Computed values

Formula	Space group	Case	Functional	Remark	Result	lab value
thiospinel MnCr2S4	-	-	r2SCAN meta-GGA	-	mass per unit volume 3.70 g/cm3; formation energy ΔE_cp relative to the most competing phases -26 meV/atom; E_coh per atom 4.25 eV per atom	-
TlSbO3	P2_13, #198	-	a learned potential, on a structure that the potential relaxed and DFT didn't	-	V_MLIP (MLIP-relaxed geometry, not DFT-relaxed) 14.38 Å³ per atom; E_f (MLIP energy and geometry, not DFT-relaxed) -1.380 eV per atom; ML-potential decomposition energy (negative if stable, structure relaxed by the potential and not by DFT) 45 meV/atom	TlSbO3 (P6322): volume 17.40 Å³/atom (diffraction)
Rb22Zn5As10O	P-1	-	r2SCAN+rVV10	-	bulk modulus B_0 15 GPa	-
La12Mo11O36	P-1	ion: Cu, by: interstitial, directions: 1	a search for hops corrected in HSE06 (with a learned potential, which alone relaxed some or all structures)	-	lowest barrier to long-range interstitial Cu migration with the HSE06 hybrid functional 2.97 eV	-
Tl4Cu5Sc9S18	P31m, #157	(2-1-11)-oriented surface	r2SCAN+rVV10	-	surface formation energy 0.7 J/m²	-
TmCuO2	P6_3/mmc, #194	-	HSE06 hybrid DFT	4f levels left out	calculated E_gap 4.0 eV	-
Rb3ScAs2	Ibam, #72	-	HSE06 hybrid DFT	-	calculated E_gap 1.2 eV	-
Na5WSbSe8	I-4m2, #119	-	PET-MAD corrected by r2SCAN+rVV10, by classical dynamics	-	Na diffusion activation energy E_a (2% of Na sites vacant, MD with a DFT-corrected MLIP) 0.17 eV; log10 of the Na tracer diffusion coefficient (or its upper bound) at 600 K with 2% Na vacancies, from MD with a DFT-corrected potential -4.96 cm²/s; log₁₀ σ_Na (ionic, 600 K, 2% of Na sites vacant, value or upper limit) -0.15 log₁₀ of S/cm	-
2H-TaSe2	-	(0001)-oriented surface	r2SCAN+D4	-	surface formation energy 0.1 J/m²	-
Cs2LiAlAs2	Cmce	-	optB86b-vdW	-	formation energy per atom -0.7 eV per atom	-
LaMoB4	Cmmm, #65	(130)-oriented surface	r2SCAN+rVV10	-	surface formation energy 2.4 J/m²	-
h-YFeO3	P6_3cm, #185	-	r2SCAN+U	-	mass per unit volume 5.11 g/cm3; formation energy ΔE_cp relative to the most competing phases 25 meV/atom	YFeO3 (perovskite, Pnma): density 5.667 g/cm³ (from unit-cell volume)
Ca2ThN2	R-3m, #166	-	r2SCAN+rVV10	-	formation energy per atom -1.3 eV per atom	-
RbScO2	P212121	(101) surface	r2SCAN meta-GGA	-	surface formation energy 0.9 J/m²	-
Rb2NaTmF6	I4/m, #87	-	DD-r2SCANH	4f levels left out	calculated E_gap 12.7 eV	-
In6Se7	P21/m	neutral In vacancy	r2SCAN+rVV10	-	net magnetic moment of the vacancy supercell relative to the pristine supercell 0.00 Bohr magnetons	-
alpha-SrSiO3	C2/c, #15	F_O center	the study of a defect in HSE06 (with r2SCAN's lattice and size correction)	-	E_C − E_D of the dopant (HSE06) 1.54 eV; HSE06 defect acceptor level above the VBM 4.88 eV; deepest defect level from the nearest band edge (HSE06) 1.54 eV	-
ScPSe	Pnma	-	DFT (PBEsol)	-	elastic shear modulus 62 GPa; elastic modulus (E) 151 GPa	-
K2CuAlAs2	Ibam, #72	-	r2SCAN+rVV10	-	total magnetic moment per atom 0.0 μB per atom	-
Cs2Ir2Pt2GeSiAs2	C2, #5	-	DFT (PBEsol)	-	formation energy per atom -0.5 eV per atom	-
CsLi2Ba2Pt2	I4/mmm, #139	(001)-oriented surface	r2SCAN+rVV10	-	workfunction 1.9 eV	-
LiCo2Ni6Ga9As2	P2/m, #10	(100)-oriented surface, spin polarization neglected	DFT (PBEsol)	-	workfunction 3.9 eV	-
Ta6Ru6AsTe23	Cm	-	r2SCAN meta-GGA	-	formation energy per atom -0.4 eV per atom	-
Li4MgIn2SiTe4Se4	P-42m	-	r2SCAN+rVV10	-	formation energy per atom -0.9 eV per atom	-
Tl2S	P6_3/mmc, #194	-	HSE06 hybrid DFT	-	calculated E_gap 0.4 eV	Tl2S (R-3): band gap 1.2 eV
1T'-MoTe2	-	-	r2SCAN+rVV10	-	mass per unit volume 7.46 g/cm3; formation energy ΔE_cp relative to the most competing phases 15 meV/atom; E_coh per atom 3.96 eV per atom; density of states at the Fermi level 0.21 per eV per atom	density 7.67 g/cm³ (β, monoclinic); MoTe2 (P63/mmc): cohesive energy 4.05 eV per atom (heats of formation)
CsRbLa2Th2Ti2O12	P4mm, #99	-	r2SCAN meta-GGA	-	bulk modulus B_0 84 GPa	-
La5Al3Ti3O18	P-1	-	HSE06 hybrid DFT	-	atomic volume 12 Å³ per atom	-
Ca2AgGaTe4	P2_1/m, #11	-	r2SCAN+rVV10	-	formation energy per atom -1.0 eV per atom	-
Lu4Mn4B13C3	Pm	(20-1) surface	r2SCAN meta-GGA	-	surface formation energy 2.9 J/m²	-
La2Tm3Ru2	P-1, #2	-	r2SCAN meta-GGA	-	mass per unit volume 8.79 g/cm3; formation energy ΔE_cp relative to the most competing phases 20 meV/atom; density of states at the Fermi level 0.80 per eV per atom	-
face-centered cubic Tm	-	(100)-oriented surface	r2SCAN meta-GGA	-	surface formation energy 1.1 J/m²	-